Simulation summary

When TaW (Cmmm) is calculated with GGA-PBE, the near-Fermi-level density of states (DOS, window half-width ≈ 0.2 eV) is 0.756 states/eV per atom and the Fermi-surface average of vF is 6.341 10⁵ m/s.

We ran GGA-PBEsol on ilmenite cobalt(II) titanate and found that its near-Fermi-level density of states (DOS, window half-width ≈ 0.2 eV) is 0.662 states/eV per atom, its spin polarisation near the Fermi level is -100 % and its largest local magnetic moment (spin contribution) is 2.450 μB. In experiments on it, the ordered moment is 3.08 μB (for Co, at 1.5 K, by neutron diffraction, on a powder).

When the (001) surface of beta-nickel diarsenide (5.4-Å-thick slab) is calculated with GGA-PBEsol, the near-Fermi-level density of states (DOS, window half-width ≈ 0.2 eV) is 0.545 states/eV per atom.

We ran r²SCAN on the (11-20) surface of VMoN2 (P-6m2) (4.2 Å film) and found that its near-Fermi-level density of states (DOS, window half-width ≈ 0.2 eV) is 0.554 states/eV per atom.

When CoNiSi4 (R-3m) is calculated with GGA-PBE, the near-Fermi-level density of states (DOS, window half-width ≈ 0.2 eV) is 0.179 states/eV per atom.

When the (001) surface of TaNb2C3 (Immm) (4.8-Å-thick slab) is calculated with vdW-DF-cx, the near-Fermi-level density of states (DOS, window half-width ≈ 0.2 eV) is 0.651 states/eV per atom.

When L10 NiFe (P4/mmm) is calculated with GGA-PBE, the near-Fermi-level density of states (DOS, window half-width ≈ 0.2 eV) is 0.636 states/eV per atom, the Fermi-surface average of vF is 4.669 10⁵ m/s, the spin polarisation near the Fermi level is -44.80 % and the largest local magnetic moment (spin contribution) is 2.677 μB. Experiment gives Fe0.5Ni0.5 (alloy, Fm-3m) an ordered moment of 2.54 μB (single crystal, for Fe, 300 K, disordered, neutron scattering).

When the (11-20) surface of magnesium tin nitride (MgSnN2) (P-6m2) (5.6-Å-thick slab) is calculated with DFT-LDA (remark: doubtful), the near-Fermi-level density of states (DOS, window half-width ≈ 0.2 eV) is 0.118 states/eV per atom.